Computed values

Calculations on hexagonal copper monofluoride [P63mc] with LAK (remark: doubtful: it includes the strain energy of another functional's geometry) yield an energy difference ΔE with respect to the I4/mmm phase of -47.97 meV per atom.

Calculations on SiO2 [P1] with Vashishta (force field) yield a mean atomic volume of 17 Å^3/atom. Experimentally, SiO2 (P1) has a volume of 14.74 Å³/atom (diffraction).

Calculations on cubic Cu8O2SeS [F-43m] (biaxially strained by -1% in the (001) plane) with DFT (PBEsol) yield an average electron effective mass of 0.21 m_e.

With DFT-LDA, we obtain for a free-standing 2D crystal of tantalum palladium sulfide Ta2PdS6 (biaxially strained in plane by +1.6%) a DOS within ~0.2 eV of EF of 0.158 states/eV per atom, a strain energy of 5.831 meV per atom and a mean normal membrane stress (tension positive) of 1.819 N/m.

With HSEsol, we obtain for a free-standing 2D crystal of manganese titanium chloride MnTiCl6 an ionisation energy of 7.7 eV.

Calculations on trigonal gadox [P-3m1] (lattice parameters set to Lu2O2S values) with DFT (PBEsol) yield a nearest-neighbor distance averaged over all atoms of 2.323 Å and a mean distance between the gadolinium site and the 4 closest atoms of 2.227 Å.

With HSE06@PBE, we obtain for AlB2N3 [C2/m] a computed Eg (direct) of 4.438 eV.

With HSE06@PBE, we obtain for LaInSeTe [R3m] (on the lattice of LaInSTe) a computed E_gap of 0.6 eV.

Calculations on hexagonal ordered Ta0.5Nb0.5P [P-6m2] with PET-OMat-S (machine-learned potential) yield a G_Hill of 37.73 GPa, an isotropic Young's modulus in the Voigt–Reuss–Hill (VRH) scheme of 105.0 GPa, a c11 of 198.2 GPa, a c12 of 141.9 GPa, a c13 of 148.2 GPa and a c33 of 186.5 GPa.

With PET-OMat-S (machine-learned potential), we obtain for InGa2AlSb4 [Pm] a lowest ω_opt(Γ) (< 0 if imaginary) of 30.67 cm^-1.

With DFT (PBEsol), we obtain for rhombohedral CdCu3SnSiO8 [R3m] a max. atomic spin moment ms of 0.601 μ_B.

Calculations on orthorhombic ordered CrTa0.5Nb0.5O4 [Imm2] with SCAN (remark: doubtful: it includes the strain energy of another functional's geometry) yield a formation enthalpy of -2.8 eV atom⁻¹.

Calculations on cubic germanium [Ia-3] with Tersoff (force field) yield a compression modulus of 72 GPa. In the lab, Ge (diamond, Fd-3m) shows a bulk modulus of 77.2 GPa (298 K).

Calculations on monoclinic ordered Sn0.25Ge0.125Si0.625 [Pm] (biaxially strained by +1.5% in the (100) plane) with SevenNet-l3i5 (machine-learned potential) yield a mean atomic volume of 25 Å^3/atom.

With r2SCAN meta-GGA, we obtain for tetragonal strontium hafnium oxide [I4/mcm] a computed Eg (direct) of 4.401 eV. In experiments on SrHfO3 (Pnma), the band gap is 6.1 eV (film, spectroscopic ellipsometry).

Calculations on orthorhombic magnesium aluminium oxide [Cmcm] with DFT-LDA yield a computed Eg (direct) of 5.084 eV.

Calculations on orthorhombic strontium niobium oxide SrNbO3 [Imma] (external pressure of 5 GPa) with PET-OMat-S (machine-learned potential) yield a ΔH relative to Pm-3m of -9.69 meV per atom.

With r2SCAN meta-GGA, we obtain for hexagonal niobium tungsten molybdenum carbide NbW4MoC6 [P-6m2] a DOS within ~0.4 eV of EF of 0.256 states/eV per atom.

With DFT (PBEsol), we obtain for CdHgZn3S5 [R3m] (-0.8% biaxial strain in the (0001) plane) a computed E_gap of 0.7 eV.

Calculations on L12 Fe3Ni [Pm-3m] with r2SCAN meta-GGA yield a magnetization M of 2.3 μ_B/atom.

With r2SCAN meta-GGA, we obtain for trigonal hafnium niobium nitride Hf5NbN6 [P-3m1] (biaxially strained by +1% in the (0001) plane) a DOS within ~0.4 eV of EF of 0.308 states/eV per atom, a strain energy of 3.409 meV per atom and a mean in-plane stress σ∥ (positive = tensile) of 4.904 GPa.

With GLLB-SC, we obtain for InGaAl4P6 [C222] (+0.75% uniaxial strain along [010]) (remark: doubtful) an average electron effective mass of 0.38 m_e.

Calculations on ScNiO3 [P4mm] (at 6 GPa) with PBE+D2 yield a DOS within ~0.2 eV of EF of 0.270 states/eV per atom.

Calculations on PbGeC2 [P-4m2] (+2% uniaxial strain along [110], other dimensions held) with r2SCAN meta-GGA yield a strain energy of 4.000 meV per atom and a uniaxial stress (tension positive) of 4.410 GPa.

Calculations on hexagonal Ta2Nb2CN3 [P-6m2] (biaxially strained by +1.6% in the (0001) plane) with SevenNet-l3i5 (machine-learned potential) yield a strain energy of 5.185 meV per atom and a mean in-plane stress σ∥ (positive = tensile) of 4.220 GPa.

Calculations on Mo2SeTe3 [P3m1] (+1.5% biaxial strain in the (0001) plane) with rev-vdW-DF2 yield an average electron effective mass of 0.79 m_e.

Calculations on hexagonal niobium titanium germanide Nb3Ti2Ge3 [P63/mcm] with DFT (PBEsol) yield a mean atomic volume of 16 Å^3/atom.

Calculations on rhombohedral CdPbSSe [R3m] (biaxially strained by +0.8% in the (0001) plane) with CHGNet 0.3.0 (machine-learned potential) yield a mean atomic volume of 25 Å^3/atom.

With PET-OMat-S (machine-learned potential), we obtain for a free-standing 2D crystal of titanium tin selenide TiSnSe4 (biaxially strained in plane by +1.5%) a lowest ω_opt(Γ) (< 0 if imaginary) of -85.66 cm^-1.

With PET-OMat-S (machine-learned potential), we obtain for AuCl [P63/mmc] a lowest ω_opt(Γ) (< 0 if imaginary) of 13.32 cm^-1.

With DFT (PBE), we obtain for L12 PdCu3 [Pm-3m] a mean atomic volume of 13 Å^3/atom. Experimentally, PdCu3 (Pm-3m) has a volume of 12.56 Å³/atom (diffraction).

With PET-MAD-S 1.6 (machine-learned potential), we obtain for anti-La2O3-type Mg3Sb2 a mean atomic volume of 26 Å^3/atom. In the lab, Mg3Sb2 (P-3m1) shows a volume of 26.18 Å³/atom (diffraction).